Calculated properties

At the r2SCAN+rVV10 level, LiYP$_4$O$_{12}$ (space group C2/c, #15) shows a theoretical band gap of 6.06 eV.
At the HSE06 hybrid DFT level, ZnGeF$_6$ (space group R-3, #148) shows a theoretical band gap of 7.27 eV.
According to HSE06 hybrid DFT, Ge2Te3 (space group P-31m) has a theoretical band gap of 0.00 eV.
At the TASK level, AgCuZrTe3 (space group C2/m) shows a theoretical band gap of 0.65 eV.
At the r2SCANh level, delafossite CuGaO$_2$ (space group R-3m, #166) shows a theoretical band gap of 2.19 eV. In the lab, it shows a band gap of 2.55 eV (powder, optical absorption).
At the r2SCAN meta-GGA level, CaNi$_2$Si (space group P6$_3$/mmc, #194) shows a theoretical band gap of 0.00 eV.
At the HSEsol level, Hf(CN$_2$)$_2$ (space group Pbcn, #60) shows a theoretical band gap of 3.73 eV.
At the r2SCAN meta-GGA level, MgIn$_2$O$_4$ (space group Imma, #74) shows a theoretical band gap of 2.01 eV.
According to r2SCANh, Dion–Jacobson layered perovskite CsBa$_2$Ta$_3$O$_{10}$ has a theoretical band gap of 3.28 eV.
At the an optimally tuned hybrid with spin-orbit coupling level, SrSn(PO4)2 (space group C2/c) shows a theoretical band gap of 7.81 eV. When SrSn(PO4)2 (phase not stated) is measured, the optical gap is 3.76 eV (UV absorption edge, UV-Vis absorption).
According to HSE06 hybrid DFT, Li$_2$TiCl$_6$ (space group P-31m, #162) has a theoretical band gap of 3.42 eV.
According to HSE06 hybrid DFT, NaScTe$_2$ (space group R-3m, #166) has a theoretical band gap of 1.45 eV. Experiment gives NaScTe2 (R-3m) a band gap of 1.2 eV (powder, optical absorption).
According to HSE06 hybrid DFT, BaSiF$_6$ (space group R-3m, #166) has a theoretical band gap of 10.16 eV.
According to r2SCAN meta-GGA, Fe3Ir5 (space group Cmmm) has a theoretical band gap of 0.00 eV.
At the HSE06 hybrid DFT level, CaZnOS (space group P63mc) shows a theoretical band gap of 4.04 eV. Measurements on CaZnOS (P63mc) find a band gap of 3.7 eV (hexagonal).
According to HSE06 hybrid DFT, ordered ZnTe$_{0.8}$S$_{0.2}$ (space group I-4, #82) has a theoretical band gap of 2.38 eV.
At the r2SCAN meta-GGA level, AgAlGeO$_4$ (space group R3c, #161) shows a theoretical band gap of 2.70 eV.
At the HSE06 hybrid DFT level, Ag$_2$HgGeSeS$_3$ (space group Pmn2$_1$, #31) shows a theoretical band gap of 1.07 eV.
According to HSE06 hybrid DFT, IrSbTe (space group P2$_1$3, #198) has a theoretical band gap of 1.23 eV.
According to HSE06 hybrid DFT, cubic Sc$_2$O$_3$ (space group Ia-3, #206) has a theoretical band gap of 5.70 eV. Experimentally, it has a band gap of 6.0 eV (cubic).
According to HSE06 hybrid DFT, MoTeSe (space group P-3m1, #164) has a theoretical band gap of 0.96 eV.
According to revTPSS, Heusler Fe$_2$TiGa has a theoretical band gap of 0.00 eV.
At the HSE06 hybrid DFT level, BaSm2PtO5 (space group P4/mbm) (remark: 4f levels left out) shows a theoretical band gap of 3.90 eV.
According to HSE06 hybrid DFT, double perovskite Sr$_2$ZnUO$_6$ has a theoretical band gap of 3.66 eV.
At the HSE06 hybrid DFT level, ullmannite-type IrSbSe (space group P2$_1$3, #198) shows a theoretical band gap of 1.92 eV.
According to r2SCAN+U, BaNd2NiO5 (space group Immm) (remark: 4f levels left out) has a theoretical band gap of 2.57 eV.
At the HSE06 hybrid DFT level, LaRhSbO$_6$ (space group P312, #149) shows a theoretical band gap of 1.71 eV.
According to HSE06 hybrid DFT, NaP$_2$ (space group C2/m, #12) has a theoretical band gap of 1.41 eV.
According to HSE06 hybrid DFT, KMn$_4$Se$_8$ (space group R-3m, #166) has a theoretical band gap of 0.00 eV.
According to r2SCAN meta-GGA, Fe$_2$Ni$_9$Sb (space group P-3m1, #164) has a theoretical band gap of 0.00 eV.
According to HSE06+D3, 2H-SnS$_2$ has a theoretical band gap of 2.19 eV. Measurements on it find a band gap of 2.22 eV (CdI2 type, single crystal, 300 K, indirect, allowed transitions, optical absorption).
According to HSE06 hybrid DFT, CaGa$_2$SnAs$_4$ (space group I-42m, #121) has a theoretical band gap of 0.91 eV.